First-principles data

When tetragonal dicobalt arsenide (Co<sub>2</sub>As) [P4/nmm] is calculated with r2SCAN meta-GGA, the largest atomic moment is 1.68 μB, the magnetisation is 0.00 T, the size of the spin polarisation at Fermi level is 0.0 % and the lead of parallel spins over the best other order is -51 meV per magnetic atom.
We ran r²SCAN+U+rVV10 on monoclinic MoICl<sub>6</sub> [C2/m] and found that its largest atomic moment is 2.05 μB, its magnetisation is 0.00 T and its lead of parallel spins over the best other order is -8 meV per magnetic atom.
We ran r2SCAN meta-GGA on orthorhombic thallium manganese iron sulfide (Tl<sub>3</sub>MnFeS<sub>4</sub>) [Cmm2] and found that its largest atomic moment is 3.75 μB and its magnetisation is 0.00 T.
When thiospinel zinc thiochromite is calculated with r2SCAN meta-GGA, the largest atomic moment is 2.77 μB, the magnetisation is 0.56 T and the lead of parallel spins over the best other order is 1 meV per magnetic atom. As measured, it has a saturation moment per atom of 0.8571 μB (single crystal, in a saturating field, 1.5 K, pulsed-field magnetisation).
We ran DFT (PBE) on cubic ScCo<sub>3</sub> intermetallic [Pm-3m] and found that its largest atomic moment is 1.34 μB, its magnetisation is 0.81 T, its size of the spin polarisation at Fermi level is 82 % and its lead of parallel spins over the best other order is 68 meV per magnetic atom.
When monoclinic Cs<sub>3</sub>Mo<sub>2</sub>HBr<sub>8</sub> [Cm] is calculated with r²SCAN+U+rVV10, the largest atomic moment is 1.43 μB and the magnetisation is 0.00 T.
We ran r2SCAN meta-GGA on hexagonal cobalt tantalum nitride (CoTaN<sub>2</sub>) [P6<sub>3</sub>/mmc] and found that its largest atomic moment is 2.08 μB, its magnetisation is 0.60 T, its size of the spin polarisation at Fermi level is 29 % and its lead of parallel spins over the best other order is 36.6 meV per magnetic atom.
We ran DFT (PBE) on hexagonal GdZnIn intermetallic [P6<sub>3</sub>mc] and found that its largest atomic moment is 7.03 μB, its magnetisation is 0.00 T, its size of the spin polarisation at Fermi level is 0.0 % and its lead of parallel spins over the best other order is -2 meV per magnetic atom.